NbZrW2C4 in P2/m | AM05 (remark: doubtful: it includes the strain energy of another functional's geometry) | enthalpy of formation -0.34 eV atom⁻¹
Y4Ir7Ge6 in Im-3m, cubic | PET-OMAD-S (machine-learned potential) | vL (polycrystal) 4.867 km/s | transverse acoustic velocity vT in polycrystalline form 2.765 km/s | Debye temperature from elastic wave velocities 357.3 K
VCoGe2 in P4/nmm, tetragonal, +1% biaxial strain in the (001) plane, other dimensions held | MS1 | density of states within about 0.2 eV of the Fermi energy 0.664 states/eV per atom
LaY2RhPd2Ge3 in Amm2, orthorhombic | MACE-MPA-0 (machine-learned potential) | K0 87 GPa
In8As7Sb in P-4m2, tetragonal | HSE06 | cell volume per atom 29.1 Å³ per atom
Cs2KInH4 in Cm, monoclinic | SevenNet-0 (machine-learned potential) (remark: without LO-TO splitting) | top zone-centre optical mode 1345 cm⁻¹
TlC4O2F2 in P-1, triclinic | r2SCAN | cell parameter a 3.655 angstrom | unit cell dimension b 6.783 angstrom | c lattice constant 10.16 angstrom | crystal density 4.463 g/cm3 | mean nearest-neighbour (NN) spacing 1.483 angstrom | distance from thallium to the closest atom in its first coordination shell 2.780 angstrom; vs measured: a = 3.718, b = 6.76, c = 10.202 Å (293 K, X-ray diffraction, on the paper's own axes)
Nb4GaS8 in F-43m, cubic, at 8 GPa | GFN1-xTB (tight binding) | density of states within about 0.4 eV of the Fermi energy 0.824 states/eV per atom
BeMg3S2Se2 in R3m, -2.25% biaxial strain in the (10-10) plane, other dimensions held | PBEsol (remark: doubtful) | electron effective mass m* 0.25 m₀
YbMn2Pb2 in I4/mmm, tetragonal | MS-B86bl (remark: not the ground state; doubtful: it relaxed to a cell whose proportions differ from the given one's by over 8%; 4f moments left out) | magnetization M 1.63 μB per atom
Ba2PbMnO6 in P-3m1, spins up-up-down | r2SCAN | maximum site-projected spin moment 2.835 μ_B
Nb5MnPt4 in P4/mmm, tetragonal, on the lattice of Nb5MnRh4 | HSE06 | density of states within about 0.2 eV of the Fermi energy 0.541 states/eV per atom
Fe2Pt in C2/m, monoclinic | LDA | magnetization M 1.69 μB per atom
Au2CuIn in P4/mmm, tetragonal | PBEsol | softest optical mode frequency at q = 0 (negative if unstable) 50.59 cm⁻¹ | n at 589 nm 1.621 | extinction coefficient κ (λ = 193 nm) 1.664
BaYbFe4O7 in I-4, tetragonal | r2SCAN | cell parameter a 6.223 angstrom | c lattice constant 9.094 angstrom | crystal density 6.090 g/cm3 | mean nearest-neighbour (NN) spacing 2.002 angstrom
C2As2Te3 in Pnma | HSE06 (remark: doubtful: it includes the strain energy of another functional's geometry) | enthalpy of formation 1.04 eV atom⁻¹
Au3Cu in Pm-3m, +1% biaxial strain in the (111) plane | EAM (force field) | E_strain 2.033 meV atom⁻¹ | average in-plane stress (tensile positive) 2.058 GPa
CaFe2B2 in I4/mmm, tetragonal, at 2 GPa | r2SCAN | cell volume per atom 12.8 Å³ per atom
Li7In in P-1 | LDA | softest optical mode frequency at q = 0 (negative if unstable) 96.00 cm⁻¹
Fe2AgGa3 in P4/mmm, tetragonal, spins alternating (110) planes | r2SCAN | magnetization M 0.00 μB per atom
NbMoAl6 in P4/mmm, tetragonal, -3% uniaxial strain along [001] | optB88-vdW | density of states within about 0.2 eV of the Fermi energy 0.517 states/eV per atom | E_strain 9.967 meV atom⁻¹ | uniaxial stress (+ tensile, − compressive) -7.007 GPa
Zn6IrPt in P4/mmm | r2SCAN | cell volume per atom 13.8 Å³ per atom
HgSnSeTe in P63mc, hexagonal | TASK | strong optical absorption onset E_onset at 10 μm⁻¹ 1.944 eV | optical reflectance for 589 nm light 34.22 % | n at 589 nm 3.655 | extinction coefficient κ (λ = 589 nm) 0.747 | n at 193 nm 1.651 | extinction coefficient κ (λ = 193 nm) 1.564
Ca8Pd5AuZn2 in Fmm2, orthorhombic, Fmm2 order with 33% unlike pairs | PBEsol | density of states within about 0.4 eV of the Fermi energy 0.452 states/eV per atom
C5H5N3O in P-1, triclinic, at 6 GPa | r²SCAN+D3(BJ) | longest N bond length in the first coordination shell 1.332 angstrom | volume change -18.36 %
HfZr2CoNi2Al3 in Amm2, orthorhombic | HSE06 | density of states within about 0.2 eV of the Fermi energy 0.471 states/eV per atom
Ag2CdSnSTe3 in Cm, Cm order with 67% unlike pairs | PBEsol | cell volume per atom 30.2 Å³ per atom
CrCu7 in Fm-3m, cubic | PBEsol | elastic modulus C44 84.72 GPa | maximum site-projected spin moment 3.253 μ_B | Poisson's ratio (Voigt–Reuss–Hill average) 0.352 | vL (polycrystal) 5.082 km/s | transverse acoustic velocity vT in polycrystalline form 2.430 km/s | Debye temperature from elastic wave velocities 358.2 K
TaAg in Pm-3m, cubic, on the lattice of TaRu | r2SCAN | mean nearest-neighbour (NN) spacing 2.736 angstrom | mean Ag-site bond distance (CN = 8) 2.736 angstrom
TiNi2Al5 in Cm, monoclinic | r2SCAN | density of states within about 0.2 eV of the Fermi energy 0.416 states/eV per atom
Rb2LiCrH6 in P-3m1 | MACE-MPA-0 (machine-learned potential) | enthalpy of formation -0.26 eV atom⁻¹
SnTeS4 in P-1, triclinic, P-1 order with 50% unlike pairs | HSE06+D3 | cell volume per atom 25.0 Å³ per atom